Simulation summary

When cotunnite-type PbBr$_2$ (on the r2SCAN+rVV10 structure) is calculated with HISS, the calculated E$_g$^dir is 4.53 eV. In the lab, it shows a band gap of 4.23 eV (from exciton spectrum).
When Gd3Ga5O12 in Ia-3d is calculated with GGA-PBEsol, the calculated E$_g$^dir is 3.25 eV. In experiments on it, the band gap is 5.66 eV (single crystal, spectroscopic ellipsometry and transmittance).
We ran B3LYP on Magnéli phase V5O9 in P-1 and found that its calculated E$_g$^dir is 1.85 eV. Experimentally, it has a band gap of 0.2 eV.
When KYTe$_2$O$_6$ in No. 62 is calculated with RPBE, the calculated E$_g$^dir is 3.57 eV.
When MgCaSi in No. 62 is calculated with PBE0, the calculated E$_g$^dir is 0.90 eV. When MgCaSi (Pnma) is measured, the band gap is 0.26 eV (photoemission).
When Sn$_3$HgCs$_2$S$_8$ in No. 19 (on the r2SCAN+rVV10 structure) is calculated with B3LYP (remark: it relaxed far from the starting structure), the calculated E$_g$^dir is 2.88 eV. When it is measured, the band gap is 2.72 eV (orthorhombic).
When CsSbSe$_2$ in No. 14 is calculated with revPBE, the calculated E$_g$^dir is 1.29 eV.
We ran revPBE+D3 on CaF2 in Fm-3m and found that its calculated E$_g$^dir is 7.70 eV. Experimentally, CaF2 (Fm-3m) has a smallest direct gap of 12.1 eV (far-UV reflectance).
We ran revPBE on orthorhombic I in Cmce (remark: it relaxed far from the starting structure) and found that its calculated E$_g$^dir is 1.18 eV. In experiments on it, the band gap is 1.3 eV.
When ZrGeTe$_4$ in No. 36 is calculated with HSE06, corrected for spin-orbit coupling, the calculated E$_g$^dir is 0.90 eV.
We ran DD-r2SCANH with spin-orbit coupling on K3Cu3Th2S7 in Cmcm (on the r2SCAN structure) and found that its calculated E$_g$^dir is 2.82 eV. When it is measured, the optical gap is 2.49 eV (at an unstated temperature, by optical spectroscopy).
When TiBr$_2$ in No. 164 is calculated with vdW-DF2, the calculated E$_g$^dir is 0.57 eV.
When NaCl-type GdN is calculated with vdW-DF2, the calculated E$_g$^dir is 0.32 eV. Experimentally, GdN (rock salt, ferromagnetic, Fm-3m) has a smallest direct gap of 0.9 eV (film, nanostructure, 6 K, Fourier transform optical transmission).
We ran mBJ on tellurantimony (Sb$_2$Te$_3$) (on the r2SCAN+rVV10 structure) and found that its calculated E$_g$^dir is 0.37 eV.
When ZrI$_3$ in No. 59 is calculated with PBE0, the calculated E$_g$^dir is 1.87 eV.
We ran vdW-DF-cx on Re$_2$O$_7$ in No. 19 and found that its calculated E$_g$^dir is 2.80 eV.
When CdDyCsSe$_3$ in No. 63 (on the r2SCAN+rVV10 structure) is calculated with G0W0@r2SCAN (remark: 4f levels left out), the calculated E$_g$^dir is 3.71 eV. Experimentally, it has a band gap of 2.57 eV (single crystal, (010) face).
When orthorhombic ZnGeN2 in Pna21 is calculated with MS2, the calculated E$_g$^dir is 1.88 eV. Experiment gives it a band gap of 3.4 eV (beta-NaFeO2-type orthorhombic, powder, UV-vis diffuse reflectance).
We ran RPBE on russellite WBi$_2$O$_6$ and found that its calculated E$_g$^dir is 2.82 eV.
We ran HLE17 on BiTlTe$_2$ in No. 166 (on the r2SCAN+rVV10 structure) and found that its calculated E$_g$^dir is 0.81 eV.
We ran QSGW on SnCs$_2$I$_6$ in No. 225 (on the r2SCAN+rVV10 structure) and found that its calculated E$_g$^dir is 2.06 eV.
When Ti$_2$Na$_2$As$_2$O in No. 139 is calculated with BEEF-vdW, the calculated E$_g$^dir is 0.18 eV.
We ran r2SCAN meta-GGA on α-Ta$_2$SrO$_6$ and found that its calculated E$_g$^dir is 3.79 eV. In experiments on it, the band gap is 4.4 eV (orthorhombic).
We ran GGA-PBE on Cr$_2$S$_3$O$_{12}$ in No. 148 and found that its calculated E$_g$^dir is 1.86 eV.